Simulation summary

As measured, BN (F-43m) has a band gap of 6.5 eV (cubic). At the rev-vdW-DF2 level, cubic boron nitride shows a calculated bandgap energy of 4.49 eV.
According to LDA, tetragonal CdInGaTe4 (No. 82) has a calculated bandgap energy of 0.85 eV.
As measured, Mg0.5Zn0.5O (alloy) has a band gap of 4.5 eV (film, metastable solid solution). At the HSE level, tetragonal MgZnO2 (No. 123) ((110) biaxial strain, ε = +1.6%) shows a calculated bandgap energy of 3.31 eV.
Experimentally, unstrained ZnO (wurtzite, P63mc) has a band gap of 3.44 eV (low temperature). According to mBJ, zincite (zinc monoxide) ((0001) biaxial strain, ε = +0.5%) has a calculated bandgap energy of 2.61 eV.
As measured, ZnS (F-43m) has a band gap of 3.6 eV (sphalerite, at Γ). At the PBE0@PBE level, zincblende zinc monosulfide shows a calculated bandgap energy of 4.15 eV.
Experimentally, AlAs (F-43m) has a band gap of 2.16 eV (cubic, indirect). According to HSE03, cubic aluminium arsenide has a calculated bandgap energy of 1.95 eV.
At the revPBE level, Al2BP3 (I-4m2) shows a calculated bandgap energy of 0.89 eV.
At the GW (G0W0 from PBE) level, rhombohedral TlYSe2 (No. 166) shows a calculated bandgap energy of 1.84 eV.
As measured, InAs (wurtzite, P63mc) has a band gap of 0.44 eV (nanostructure, 300 K, polarized photocurrent spectroscopy). At the PBE0 level, wurtzite indium monoarsenide (No. 186) shows a calculated bandgap energy of 1.07 eV.
According to GW (G0W0 from PBEsol), tetragonal B2NP (No. 115) (+1% axial strain in the [001] direction) has a calculated bandgap energy of 1.37 eV.
Measurements on Li (bcc, Im-3m) find a band gap of 0 eV (a metal, no gap). At the revPBE level, fcc elemental lithium shows a calculated bandgap energy of 0.00 eV.
In the lab, Rb3Sb (cubic, Li3Bi type, Fm-3m) shows a band gap of 1.0 eV (p-type). At the r²SCAN level, cubic Rb3Sb (trirubidium antimonide) (No. 225) (at the lattice parameters of K3Sb) shows a calculated bandgap energy of 1.51 eV.
In the lab, Ca2ZnN2 (I4/mmm) shows a band gap of 1.6 eV (crystalline Ca2ZnN2, powder). At the PBE0@PBE level, Ca2ZnN2 (I4/mmm) shows a calculated bandgap energy of 2.50 eV.
As measured, unstrained AlN (hexagonal, P63mc) has a band gap of 6.0 eV. At the GW (G0W0 from PBE) level, wurtzite AlN (P63mc) (+1% biaxial strain in the (0001) plane) shows a calculated bandgap energy of 5.72 eV.
According to GGA-PBEsol, Nb2Si2C3 (I4/mmm) has a calculated bandgap energy of 0.00 eV.
According to vdW-DF-cx, hexagonal RuIr (No. 187) (at the lattice parameters of LiIr) has a calculated bandgap energy of 0.00 eV.
According to PBEsol+D3(BJ), orthorhombic InAlPAs (No. 25) ((001)-plane biaxial strain: -1.5%, cell clamped out of plane) has a calculated bandgap energy of 0.98 eV.
At the GGA-PBEsol level, tetragonal SiRuGe (No. 129) shows a calculated bandgap energy of 0.00 eV.
According to PBE+D3(BJ), tetragonal Na2HgO2 (No. 139) ((001)-plane biaxial strain: -4.5%, cell clamped out of plane) has a calculated bandgap energy of 1.51 eV.
According to rSCAN, hexagonal MgPt (No. 187) has a calculated bandgap energy of 0.00 eV.
At the HSEsol level, trigonal ScAlN2 (No. 156) shows a calculated bandgap energy of 4.34 eV.
At the optB88-vdW level, Sc2YN3 (I4/mmm) (remark: doubtful: so small a gap may close between the k-points) shows a calculated bandgap energy of 0.02 eV.
In experiments on GaP (F-43m) at ambient pressure, the band gap is 2.24 eV (300 K). According to GW (G0W0 from PBEsol), cubic gallium monophosphide (P = 1 GPa) has a calculated bandgap energy of 2.03 eV.
At the HSE03 level, tetragonal B2AsBi (No. 115) (at the lattice parameters of B2AsSb) shows a calculated bandgap energy of 0.71 eV.